## ordered Sn0.75Si0.25O2 in P2/m, no. 10, at 10 GPa
DFT-r2SCAN results
CBM effective mass: 0.27 m_0

## NaLaTi2O6 in Amm2, on the lattice of NaLaHf2O6
DFT-PBE results
calculated direct band gap: 2.814 eV

## RbLuS2 in R-3m, no. 166, on the lattice of CsLuS2
DFT-r2SCAN results
calculated direct band gap: 3.111 eV

## Ag2PbO2 in C2/c, no. 15
WC results
CBM effective mass: 0.44 m_0

## KFeHf2O6 in Amm2
DFT-r2SCAN results
remark: not the ground state
cell volume per atom: 13.8 Å3/atom

## ordered In0.5Al1.5O3 in R3, no. 146
DFT-PBEsol results
harmonic average of the effective mass of holes over crystal directions: 2.101 m_0
G_VRH: 116.6 GPa
Hill Young's modulus EH: 296.1 GPa
stiffness matrix element C11: 407.8 GPa
stiffness matrix element C12: 160.4 GPa

## ordered Mg0.5Cd0.25Zn0.25O in P4/mmm, no. 123, +2% biaxial strain in the (110) plane
MACE-MPA-0 (machine-learned potential) results
E(ε) − E(0): 7.187 meV per atom
⟨σ∥⟩ (tension positive): 5.141 GPa

## alpha-Si3N4 in P31c, -1% uniaxial strain along [1-100]
SevenNet-0 (machine-learned potential) results
cell volume per atom: 10.6 Å3/atom
experiment: unstrained Si3N4 (P31c): volume 10.49 Å³/atom (diffraction)

## Ni3CoAl6 in P3m1, no. 156, on the lattice of Ru3CoAl6
DFT-PBE results
average DOS within approximately ±0.2 eV of the Fermi level: 0.426 states/eV per atom

## ordered Sn0.5Si0.5O2 in P2, no. 3, -2% biaxial strain in the (001) plane
HSE03 results
calculated direct band gap: 4.229 eV

## NbMoN2 in P-3m1, no. 164
PET-OMat-S (machine-learned potential) results
remark: without LO-TO splitting
maximum zone-center phonon frequency (no LO-TO splitting): 506 1/cm

## Nb3W2Mo in P3m1, no. 156, +0.8% uniaxial strain along [11-20]
DFT-PBE results
average DOS within approximately ±0.2 eV of the Fermi level: 0.656 states/eV per atom
E(ε) − E(0): 0.630 meV per atom
uniaxial stress (tension positive): 1.540 GPa

## TiVCo2 in Pmm2, no. 25, on the lattice of TiTaCo2
DFT-PBE results
net magnetic moment μ: 0.15 μ_B/atom

## ZrPtAs2Br2 in Pm, no. 6
rVV10 results
cell volume per atom: 24.0 Å3/atom

## rock-salt SrSe
DFT-HSE06 results
calculated bandgap: 3.03 eV
experiment: band gap 3.81 eV (NaCl type, single crystal, 2 K, indirect, X conduction band to Γ valence band)

## Al6P2NAs3 in P31m, no. 157
GFN1-xTB (tight binding) results
lowest zone-center optical phonon frequency (negative if imaginary): 68.97 1/cm

## HfO2 in P4_2/nmc, no. 137, +3% uniaxial strain along [001], other dimensions held
GW (G₀W₀@PBE) results
calculated direct band gap: 6.427 eV
experiment: unstrained HfO2 (monoclinic, P21/c): smallest direct gap 5.61 eV (powder, 300 K, diffuse reflectance)

## MgSi in Cmcm, no. 63
DFT-r2SCAN results
lowest zone-center optical phonon frequency (negative if imaginary): 95.02 1/cm

## ordered GaTe0.25Se0.75 in P3m1, no. 156, +0.5% biaxial strain in the (0001) plane
PET-OMat-S+D3(BJ) (machine-learned potential) results
cell volume per atom: 26.0 Å3/atom

## Rb2VOF5 in Cmcm, no. 63
DFT-r2SCAN results
largest local spin magnetic moment μ_spin: 0.000 μ_B

## BaSrFeBiO6 in F-43m, no. 216, at 4 GPa
DFT-PBEsol results
remark: not the ground state
cell volume per atom: 13.3 Å3/atom

## zinc-blende InP, -1.5% biaxial strain in the (001) plane
GFN1-xTB (tight binding) results
E(ε) − E(0): 2.939 meV per atom
⟨σ∥⟩ (tension positive): -1.200 GPa

## D019 Ti3In in P6_3/mmc, no. 194
DFT-r2SCAN results
D_calc: 5.957 g/cm³
mean NN distance: 2.929 Å
a-axis length: 5.904 Å
lattice parameter c: 4.773 Å
mean distance d_avg of the 12 nearest atoms from the In site: 2.946 Å
experiment: a = 5.85 Å (Ni3Sn type)

## CoCu in P3m1, no. 156, on the lattice of CoAl
DFT-PBEsol results
ωp ∥ c: 5.411 eV
ρ × λ (directional average): 8.635 10⁻¹⁶ Ω m²
ρλ figure of merit for basal-plane transport: 7.495 10⁻¹⁶ Ω m²
c-axis resistivity–mean free path product: 12.41 10⁻¹⁶ Ω m²

## ordered Sr0.5Ca0.5SnO3 in P4/mmm, no. 123
DFT-PBEsol results
calculated bandgap: 1.60 eV

## Ru2RhNiAl4 in R-3m
PET-OMat-S (machine-learned potential) results
cell volume per atom: 13.1 Å3/atom

## L10 PdZn in P4/mmm, no. 123, +1% uniaxial strain along [100]
DFT-PBEsol results
lowest zone-center optical phonon frequency (negative if imaginary): 180.2 1/cm

## CdSn5O6 in P4mm, no. 99
PBE+D3(BJ) results
D_calc: 6.300 g/cm³
mean NN distance: 2.232 Å
a-axis length: 3.889 Å
lattice parameter c: 13.98 Å
mean distance d_avg of the 4 nearest atoms from the Cd site: 2.203 Å

## Ta2O5 in Pmm2, no. 25, +2% biaxial strain in the (001) plane
DFT-PBE results
E(ε) − E(0): 11.29 meV per atom
⟨σ∥⟩ (tension positive): 7.621 GPa

## ordered Hf0.25Zr0.25Ti0.5O2 in Pmm2, no. 25
DFT-PBE results
CBM effective mass: 0.72 m_0

## MgGeSi2O6 in R3, no. 146
rev-vdW-DF2 results
CBM effective mass: 1.18 m_0

## TlInAsBr in Fmmm
PET-MAD-S 1.6 (machine-learned potential) results
cell volume per atom: 29.7 Å3/atom